Task: estimate the r²SCAN result for orthorhombic boron nitride in Fmm2 (under 2 GPa).
Answer: hole mass (harmonic mean over directions) 0.926 m_e

Q: What does RPBE+D3+SOC give for NaCl-type magnesium selenide (uniaxial [110] strain of +1.5%)?
A: The mean electron mass is 0.30 m_e.

Task: estimate the MACE-MPA-0 (machine-learned potential) result for tetragonal TiNbCN in P4/mmm.
Answer: shear modulus (Hill average) 166.8 GPa, Young's modulus (Hill average) 422.9 GPa, elastic constant C11 535.6 GPa, elastic constant C12 253.8 GPa, elastic constant C13 160.4 GPa and elastic constant C33 520.0 GPa
In the lab, TiNbCN (alloy, Fm-3m) shows a Young's modulus of 460 GPa (sound velocity).

Q: What does SCAN give for tetragonal ordered Mg0.5Zn0.5O in P4/mmm?
A: The calculated band gap is 2.27 eV.
Measurements on Mg0.5Zn0.5O (alloy, P63mc) find a band gap of 4.5 eV (film).

Task: estimate the LAK result for half-Heusler MgPtSb.
Answer: density of states within about 0.2 eV of the Fermi level 0.396 states/eV per atom and mean Fermi velocity 8.414 10⁵ m/s

Task: estimate the GGA-PBEsol result for C15 LuRh2 in Fd-3m.
Answer: calculated band gap 0.00 eV
As measured, it has a band gap of 0 eV (Laves, a metal, no gap).

Q: What does MACE-MPA-0+D3(BJ) (machine-learned potential) give for rock-salt CaSe in Fm-3m (+3% uniaxial strain along [001])?
A: The volume is 26.1 Å³/atom.

Task: estimate the GGA-PBEsol result for tetragonal ZrTa2C3 in I4/mmm.
Answer: lattice constant a 3.190 Å, lattice constant c 13.51 Å, density 11.82 g/cm³ and mean distance to the nearest neighbour 2.226 Å

Task: estimate the WC result for cubic TaNb2 in Fd-3m.
Answer: energy of formation 0.15 eV/atom

Task: estimate the GGA-PBEsol result for rhombohedral KInS2 in R-3m.
Answer: energy of formation -0.95 eV/atom

Q: What does DFT-LDA give for trigonal GaAl2As3 in P3m1 (remark: doubtful: it includes the strain energy of another functional's geometry)?
A: The energy of formation is -0.44 eV/atom.

Q: What does PW91 give for rhombohedral germanium monotelluride (biaxially strained by +1% in the (0001) plane)?
A: The volume is 28.3 Å³/atom.
Experiment gives unstrained GeTe (Fm-3m) a volume of 26.81 Å³/atom (diffraction).

Task: estimate the GGA-PBEsol result for kotulskite (PdTe) in P63/mmc.
Answer: phonon-limited resistivity at 300 K 22.0 μΩ cm
In the lab, it shows a resistivity of 61.7 μΩ cm (NiAs-type hexagonal, single crystal, 300 K, four-probe resistivity).

Task: estimate the PBE+D3(BJ) result for 2H-tin(IV) sulfide (under 3 GPa).
Answer: calculated band gap 0.89 eV
In the lab, SnS2 (2H polytype, hexagonal layered, P-3m1) at ambient pressure shows a band gap of 2.48 eV (single crystal, 0 K, FTIR optical absorption).

Task: estimate the GGA-PBEsol result for hcp Ru in P63/mmc.
Answer: bulk modulus 350 GPa
In the lab, Ru (P63/mmc) shows a bulk modulus of 320.8 GPa (hcp).

Task: estimate the GGA-PBEsol result for fcc copper.
Answer: density of states within about 0.2 eV of the Fermi level 0.296 states/eV per atom, mean Fermi velocity 10.99 10⁵ m/s, shear modulus (Hill average) 58.80 GPa, Young's modulus (Hill average) 157.7 GPa, elastic constant C11 205.4 GPa and elastic constant C12 145.4 GPa
Experiment gives it a shear modulus of 46 GPa (298 K, annealed), a Young's modulus of 117 GPa (fcc), a C11 of 168.4 GPa (single crystal, 300 K) and a C12 of 122 GPa (fcc).

Q: What does GGA-PBEsol give for tetragonal ordered Ge0.75Si0.25 in P-4m2?
A: The bulk modulus is 75 GPa.

Task: estimate the r²SCAN result for trigonal AlB2N2P in P3m1 (biaxially strained by -2% in the (0001) plane).
Answer: volume 9.2 Å³/atom

Task: estimate the GGA-PBEsol result for antifluorite disodium oxide (uniaxial [001] strain of -3%).
Answer: volume 13.9 Å³/atom
Experiment gives unstrained Na2O (Fm-3m) a volume of 14.25 Å³/atom (diffraction).

Task: estimate the SevenNet-l3i5 (machine-learned potential) result for IrAl3 in P63/mmc (-1.5% biaxial strain in the (0001) plane).
Answer: volume 15.4 Å³/atom

Q: What does PET-OMAD-S (machine-learned potential) give for tetragonal silver aluminium telluride in I-42d?
A: The volume is 30.0 Å³/atom.
Measurements on AgAlTe2 (I-42d) find a volume of 29.31 Å³/atom (diffraction).

Task: estimate the PET-MAD-S 1.6 (machine-learned potential) result for cubic lithium sulphide.
Answer: volume 15.3 Å³/atom
When it is measured, the volume is 15.62 Å³/atom (diffraction).

Q: What does LAK give for Ca2NCl in R-3m?
A: The volume is 19.2 Å³/atom.

Q: What does GGA-PBEsol give for In2Ni in I4/mcm (remark: doubtful)?
A: The density of states within about 0.2 eV of the Fermi level is 0.442 states/eV per atom.